First-principles data

compound	space group	case	experiment	functional	remark	computed band gap [eV]
ceria (CeO2)	-	(001) in-plane biaxial strain of +2.25%, no out-of-plane cell relaxation	unstrained CeO2 (fluorite, Fm-3m): band gap = 3.2 eV (single crystal, UV-visible absorption)	HSE06 hybrid DFT	-	3.26
cubic BaF2	Fm-3m	at 6 GPa	BaF2 (Fm-3m) at ambient pressure: band gap = 10.5 eV	GW (G0W0 from PBEsol)	-	10.04
rock-salt BaS	Fm-3m	+1.5% biaxial strain in the (111) plane, other dimensions held	unstrained BaS (NaCl structure, Fm-3m): band gap = 3.81 eV (2 K, indirect, X-Gamma)	GW (G0W0 from PBE)	-	3.49
InBN2	P-4m2, no. 115	(001) in-plane biaxial strain of +1%, no out-of-plane cell relaxation	-	MS2	-	0.94
NiHfGe	F-43m, no. 216	(001) plane strained biaxially by -1.2%	-	HSE03	doubtful: the run may have ended in a false, metastable or unconverged electronic or spin state	0.62
CdTe	P6_3/mmc, no. 194	-	CdTe (F-43m): band gap = 1.45 eV (298 K)	HSE03	-	0.00
Ga2MgGeN4	I-4, no. 82	-	-	HSE06@PBE	-	3.27
Zn2SrAs2	P-3m1, no. 164	lattice parameters set to SrZn2P2 values	-	HSE06@PBE	-	1.27
matlockite-type PbFBr	-	lattice parameters set to BaFBr values	-	HSE06 hybrid DFT	-	3.36
cubic AlP	-	[110]–[001] shear strain: +3.6%	unstrained AlP (F-43m): band gap = 2.45 eV (300 K)	GW (G0W0 from LDA)	-	2.19
hcp Ru	P63/mmc	at 9 GPa	Ru (P63/mmc) at ambient pressure: band gap = 0 eV (a metal, no gap)	r2SCAN meta-GGA	-	0.00
LiPF6	R-3, no. 148	-	-	r2SCAN meta-GGA	-	8.94
rocksalt MgSe	Fm-3m, no. 225	-	MgSe (zinc blende, F-43m): band gap = 4.05 eV (300 K)	HSE06@PBE	-	2.73
fluorite-type SrCl2	Fm-3m	+1% biaxial strain in the (110) plane	unstrained SrCl2 (Fm-3m): band gap = 7.5 eV	TASK	-	7.77
Hf2Ge	I4/mcm	+1.5% biaxial strain in the (001) plane, other dimensions held	unstrained Hf2Ge (I4/mcm): band gap = 0 eV (metallic, no gap)	DFT (PBEsol)	-	0.00
LiI	P6_3mc, no. 186	-	LiI (P63mc): optical gap = 6.12 eV (film, exciton spectrum)	GW (G0W0 from PBE)	-	6.36